Computed values

In the lab, MoSi2 (I4/mmm) shows a bulk modulus of 210 GPa. We ran MACE-MPA-0 (machine-learned potential) on C40 MoSi₂ and found that its K0 is 261 GPa.
When CaCN2 (R-3m) is calculated with PBEsol, the total (electronic + ionic) dielectric constant is 8.1.
Measurements on LiGaO2 (Pna21) find a band gap of 5.6 eV (orthorhombic). When β-LiGaO₂ is calculated with PBE, the calculated minimum vertical band gap is 3.186 eV.
When manganese indium oxide (Mn₃InO₆) (R3, No. 146) is calculated with PBEsol (remark: not the ground state), the DOS near EF (about ±0.2 eV) is 0.324 states/eV per atom, the near-EF spin polarization is 90.81 % and the highest spin moment of any atom is 3.840 Bohr magnetons.
When strontium rhenium hydride (Sr₃ReH₇) (P6₃/mmc, No. 194) (+3% uniaxial strain along [0001]) is calculated with PBEsol, the length of lattice vector a is 5.389 Å, the lattice parameter c is 13.28 Å, the theoretical density is 4.535 g cm⁻³, the mean nearest-neighbour (NN) spacing is 2.055 Å, the shortest H–neighbor distance in the first coordination shell is 1.795 Å and the largest H–ligand distance in the first coordination shell is 2.466 Å.
When a sheet of GeSc2Te4 (+2.4% uniaxial strain along a shortest lattice vector, other dimensions held) is calculated with PBEsol, the harmonic average of the effective mass of holes over crystal directions is 0.231 m₀, the strain-induced change in total energy is 2.899 meV/atom and the uniaxial stress as force per unit width (positive for tension) is 2.110 N/m.
We ran BKS (force field) on β-quartz SiO₂ and found that its structural energy difference relative to the P43212 form is -45.38 meV/atom.
When CO₂ (P6₂22, No. 180) is calculated with HSE06, the calculated band gap is 8.56 eV.
We ran rev-vdW-DF2 on 1T-TiSe₂ and found that its formation enthalpy is -1.15 eV atom⁻¹.
We ran PBEsol on HfPtSi (F-43m) and found that its harmonic average of the effective mass of holes over crystal directions is 0.459 m₀, its G_VRH is 72.56 GPa, its VRH-averaged elastic modulus E is 191.3 GPa, its elastic constant C11 is 247.1 GPa and its elastic constant C12 is 139.9 GPa.
We ran PBEsol on scandium indium nitride (Sc₃In₂N₅) (R-3m, No. 166) (-2.4% uniaxial strain along [0001]) and found that its harmonic average of the effective mass of holes over crystal directions is 0.574 m₀, its strain-induced change in total energy is 7.189 meV/atom and its axial stress under uniaxial loading (tensile positive) is -7.896 GPa.
We ran r2SCAN on yttrium scandium indium nitride (Y₃Sc₂In₃N₈) (Cm, No. 8) (+3% biaxial strain in the (010) plane) and found that its length of lattice vector a is 22.64 Å, its cell parameter along the b axis is 3.301 Å, its lattice parameter c is 5.909 Å, its theoretical density is 6.146 g cm⁻³, its mean nearest-neighbour (NN) spacing is 2.348 Å and its shortest In–neighbor distance in the first coordination shell is 2.327 Å.
We ran PBE on Zn₅SSe₂Te₂ (R3m, No. 160) and found that its average volume per atom is 25.2 Å^3/atom.
We ran HSE06@PBE on Sb2S2Te (I41md) and found that its calculated minimum vertical band gap is 1.956 eV.
When HfZrS4 (P21/m) is calculated with r2SCAN, the formation enthalpy is -1.77 eV atom⁻¹.
When InGaAl2O6 (Cm) (-3% biaxial strain in the (010) plane, other dimensions held) is calculated with PBEsol, the mean nearest-neighbour (NN) spacing is 1.800 Å, the shortest Ga–neighbor distance in the first coordination shell is 1.926 Å and the largest Ga–ligand distance in the first coordination shell is 2.067 Å.
When FeTi2Te3Se (Cm) is calculated with PBEsol, the calculated band gap is 0.00 eV.
When zirconium tungsten nitride (ZrWN₂) (P4/mmm, No. 123) is calculated with r2SCAN+rVV10, the DOS near EF (about ±0.2 eV) is 0.514 states/eV per atom and the average vF is 5.955 10⁵ m/s.
When Mn2NiHgAl4 (Pmmm) is calculated with WC (remark: doubtful: it includes the strain energy of another functional's geometry), the formation enthalpy is -0.15 eV atom⁻¹.
When GeSi4C5 (Cm) (+4.5% biaxial strain in the (100) plane) is calculated with GFN1-xTB (tight binding), the calculated band gap is 0.00 eV.
When NbCoSn half-Heusler (+0.75% biaxial strain in the (001) plane) is calculated with PBEsol (remark: without LO-TO splitting), the highest-frequency Γ mode without LO–TO splitting is 254 cm-1.
We ran r2SCAN on Hf₄SSe₆Te (P3m1, No. 156) and found that its calculated band gap is 0.00 eV.
When Heusler Co₂MnGa (Fm-3m, No. 225) (+4.5% uniaxial strain along [110], other dimensions held) is calculated with PBEsol, the mean nearest-neighbour (NN) spacing is 2.438 Å, the shortest Co–neighbor distance in the first coordination shell is 2.437 Å and the largest Co–ligand distance in the first coordination shell is 2.515 Å.
As measured, HfSe2 (P-3m1) has a smallest direct gap of 2.02 eV (1T, reflectivity). When 1T-HfSe₂ (P-3m1, No. 164) is calculated with HSE03, the calculated minimum vertical band gap is 1.962 eV.
When lanthanum manganese ruthenium silicide (LaMnRuSi₂) (I-4m2, No. 119) is calculated with r2SCAN, the net spin moment is 0.53 μB/atom.
We ran HSE06 on strontium lead titanium oxide (SrPbTi₂O₆) (I4mm, No. 107) and found that its calculated minimum vertical band gap is 3.640 eV.
We ran GLLB-SC on SnSiO₄ (Pmmm, No. 47) (at 5 GPa) and found that its calculated band gap is 4.43 eV.
We ran PBE on Nb₃CN₂ (C2/m, No. 12) (+3.6% uniaxial strain along [001]) and found that its DOS near EF (about ±0.4 eV) is 0.405 states/eV per atom, its strain-induced change in total energy is 15.19 meV/atom and its axial stress under uniaxial loading (tensile positive) is 11.93 GPa.
We ran vdW-DF-cx on InOBr (Pmmn, No. 59) (+4.5% uniaxial strain along [010]) and found that its calculated band gap is 1.78 eV.
We ran PBE+D3(BJ) on Al₂AsNO₈ (P222, No. 16) and found that its formation enthalpy is -1.27 eV atom⁻¹.
We ran SevenNet-l3i5 (machine-learned potential) on intermetallic Au₂AgGa (P-6m2, No. 187) (remark: doubtful: it relaxed to a cell whose proportions differ from the given one's by over 8%) and found that its formation enthalpy is -0.10 eV atom⁻¹.
We ran r2SCAN on chromium titanium hafnium nitride (CrTiHfN₃) (I4mm, No. 107) (+6.75% shear strain between [110] and [001]) and found that its net spin moment is 0.37 μB/atom.